crystal; space group; case; functional; remark; result; experiment
tetragonal K3Cl2Br; I4/mmm; -; DFT-PBEsol; -; lowest optical phonon frequency at Γ (imaginary shown as negative) 39.61 cm-1; -
rhombohedral Y2Sc2InN5; R3m; -4.5% biaxial strain parallel to (11-20), zero out-of-plane strain; DFT-PBE; -; "direction-averaged hole mass mh (harmonic mean) 0.417 m₀; strain energy per atom 79.40 meV per atom; half-trace of the in-plane stress tensor (compression negative) -23.69 GPa"; -
orthorhombic MgCuO2; Amm2; using the MgSnO2 cell parameters; DFT (LDA); -; magnetization M 0.0 μ_B/atom; -
monoclinic ordered GeS0.375Se0.625; C2/m; -; DFT-HSE06; -; calculated minimum direct band gap 0.154 eV; -
tetragonal InSnTe2; P4/mmm; -; WC; -; "N(E) within ~0.2 eV of EF 0.434 states/eV per atom; Fermi velocity averaged over the Fermi surface 5.839 10⁵ m/s"; -
trigonal ordered Sn0.125Si0.875C; P3m1; -; HSE06@PBE; -; calculated minimum direct band gap 3.497 eV; -
monoclinic ordered Zr0.5Ti0.5O2; P2/c; +1% biaxial strain parallel to (010); BLYP; doubtful; direction-averaged hole mass mh (harmonic mean) 1.727 m₀; -
monoclinic HfPtSe4; C2/m; -1.5% biaxial strain parallel to (100); DFT (LDA); -; N(E) within ~0.2 eV of EF 0.150 states/eV per atom; -
CuPt-ordered In2PAs; R3m; +1% biaxial strain in the (0001) plane; DFT-r2SCAN; -; calculated minimum direct band gap 0.505 eV; -
cubic Pr2MnTiO6; Fm-3m; -; DFT-PBEsol; not the ground state; "crystal density 7.206 g/cm^3; average nearest-neighbor distance ⟨dNN⟩ 2.048 angstrom; cell length a 7.623 angstrom; mean distance d_avg of the 6 nearest atoms from the Mn site 1.879 angstrom"; -
trigonal ordered Si0.25Ge0.75; P3m1; -1.5% biaxial strain parallel to (0001); DFT-r2SCAN; -; volume 21 Å^3/atom; -
cubic tantalum metal; Im-3m; -; SevenNet-0 (machine-learned potential); -; "shear modulus (VRH average) 10.81 GPa; polycrystalline Young's modulus (Hill) 31.85 GPa; C11 227.3 GPa; C12 183.4 GPa; C44 6.44 GPa; Poisson's ratio from the Hill-averaged bulk and shear moduli 0.473"; shear modulus = 69.2 GPa (bcc), Young's modulus = 189 GPa (bcc), C11 = 267 GPa (bcc, single crystal, 298 K), C12 = 154.5 GPa (bcc, 298 K), C44 = 82 GPa (bcc), Poisson's ratio = 0.342 (bcc)
orthorhombic TiYAl2O6; Imm2; -; MACE-MPA-0+D3(BJ) (machine-learned potential); -; volume 10 Å^3/atom; -
rhombohedral Zr2Rh4AlAs; R-3m; -; rVV10; -; volume 17 Å^3/atom; -
GdHgPb; P63/mmc; -; DFT-r2SCAN; -; highest spin magnetic moment among all atomic sites 6.919 μB; -
tetragonal Sc3Ta3Cd2; P-4m2; +2% biaxial strain parallel to (100); DFT-PBE; -; "unit cell dimension c 8.666 angstrom; crystal density 9.114 g/cm^3; average nearest-neighbor distance ⟨dNN⟩ 2.981 angstrom; minimum distance from Ta to its nearest neighbors 2.919 angstrom; first-shell Ta bond distance (max.) 3.238 angstrom; strain perpendicular to the (100) plane -2.180 %"; -
L21 Ru2FeSi; -; -; BLYP; -; volume 14 Å^3/atom; -
tetragonal potassium hexachlorostannate(IV); -; under uniaxial strain of -1.5% in the [001] direction; DFT-r2SCAN; -; mean transverse strain ε_trans 0.562 %; -
monoclinic sodium azide; -; under 1.5 GPa pressure; DFT-PBEsol; -; volume 13 Å^3/atom; -
orthorhombic magnesium molybdate; Cmcm; -; DFT-PBEsol; -; lowest optical phonon frequency at Γ (imaginary shown as negative) 109.0 cm-1; -
wurtzite indium(III) phosphide; -; -; HSE06@PBE; -; calculated VBM–CBM gap 1.4 eV; InP (P63mc): band gap = 1.42 eV (nanostructure, 300 K, photoluminescence)
rhombohedral Li7TaSe6; R3; -; DFT (LDA); -; calculated minimum direct band gap 0.698 eV; -
cubic AlB3P4; P-43m; -; MACE-MPA-0 (machine-learned potential); -; "Vickers hardness predicted by an empirical model 8.238 GPa; longitudinal wave speed cL in a polycrystal 8.027 km/s; shear sound speed (polycrystalline) 4.375 km/s; ΘD (elastic) 612.4 K"; -
NbAg7; Im-3m; -; DFT-PBE; -; N(E) within ~0.2 eV of EF 1.659 states/eV per atom; -